Task: estimate the AM05 result for the hafnium zirconium titanium oxide HfZrTi₂O₈ [No. 35] (-0.5% uniaxial strain parallel to [100]).
Answer: calculated smallest direct gap 2.356 eV

Task: estimate the HSE06@PBE result for the magnesium zinc selenide MgZnSe₂ [No. 8].
Answer: calculated smallest direct gap 2.962 eV

Task: estimate the HSE06@PBE result for the zirconium tin oxide ZrSnO₄ [No. 164].
Answer: calculated smallest direct gap 3.726 eV

Q: What does HSE give for Al₂PAs [No. 156] (lattice fixed to that of Ga₂PAs)?
A: The calculated smallest direct gap is 2.569 eV.

Q: What does HSE06@PBE give for SiCO₄ [No. 3] ((001)-plane biaxial strain: +3%)?
A: The calculated smallest direct gap is 8.301 eV.

Q: What does DFT-LDA give for YZn₃PAs₂ [No. 187] ((112̄0)-plane biaxial strain: +1.5%)?
A: The calculated smallest direct gap is 0.633 eV.

Task: estimate the r²SCAN result for elpasolite K₂LiScF₆ (6 GPa).
Answer: calculated smallest direct gap 7.835 eV

Q: What does PBE0 give for rhombohedral barium metatitanate ((0001)-plane biaxial strain: +3%)?
A: The calculated smallest direct gap is 5.186 eV.
In the lab, unstrained BaTiO3 (tetragonal, P4mm) shows a smallest direct gap of 3.05 eV (single crystal, 298 K, from k^2 extrapolation, optical absorption edge).

Task: estimate the mBJ result for tetragonal lead(II) titanate ((001)-plane biaxial strain: +0.8%).
Answer: calculated smallest direct gap 2.593 eV

Task: estimate the GW (G₀W₀@PBE) result for zinc-blende AlAs [F-43m] (+2% biaxial strain in the (111) plane).
Answer: calculated smallest direct gap 2.291 eV
In the lab, unstrained AlAs (zincblende, F-43m) shows a smallest direct gap of 3.14 eV (300 K, transmission).

Task: estimate the HSE06@PBE result for an isolated sheet of In₂TeSe (under an in-plane biaxial strain of +1%).
Answer: calculated smallest direct gap 1.697 eV

Task: estimate the HSEsol result for MgZnO2 [P3m1].
Answer: calculated smallest direct gap 3.418 eV
Measurements on MgZnO2 (alloy, P63mc) find a band gap of 4.5 eV (film).

Q: What does GGA-PBE give for 33R-carborundum?
A: The calculated smallest direct gap is 3.106 eV.
Measurements on SiC (3C, F-43m) find a smallest direct gap of 6.0 eV (298 K).

Q: What does HSEsol give for Pb2O3 [P21/c] (+2.4% uniaxial strain along [100])?
A: The calculated smallest direct gap is 2.100 eV.

Q: What does GGA-PBEsol give for elemental silicon?
A: The calculated smallest direct gap is 2.516 eV.
When it is measured, the smallest direct gap is 3.4 eV (300 K).

Task: estimate the r²SCAN result for plattnerite (plumbic oxide) (remark: doubtful: the gap is so narrow that the bands may be crossed or inverted).
Answer: calculated smallest direct gap 0.435 eV

Task: estimate the HSE06@PBE result for Ga₆P₅As [No. 25].
Answer: calculated smallest direct gap 2.084 eV

Q: What does r2SCAN+rVV10 give for CdHgPCl [No. 25]?
A: The calculated smallest direct gap is 1.472 eV.

Q: What does PBE+SOC give for SiGe [No. 44]?
A: The calculated smallest direct gap is 0.419 eV.

Task: estimate the GGA-PBE result for MgTiO3 [I4/mcm] (at 2 GPa).
Answer: calculated smallest direct gap 2.306 eV
In the lab, MgTiO3 (geikielite, R-3) at ambient pressure shows a band gap of 3.7 eV.

Task: estimate the GGA-PBE result for the cadmium zinc telluride Cd₂ZnTe₃ [No. 119].
Answer: calculated smallest direct gap 0.699 eV

Task: estimate the GW (G₀W₀@PBEsol) result for magnesium monoxide.
Answer: calculated smallest direct gap 6.922 eV
Experimentally, it has a band gap of 7.5 eV (cubic).

Q: What does HSE06@PBE give for ε-indium(II) selenide?
A: The calculated smallest direct gap is 0.892 eV.
Experiment gives it a band gap of 1.31 eV (4 K, near-band-edge photoluminescence peak).

Q: What does AM05 give for an isolated sheet of Ga₃Se₂S (under an in-plane biaxial strain of +1.5%)?
A: The calculated smallest direct gap is 1.793 eV.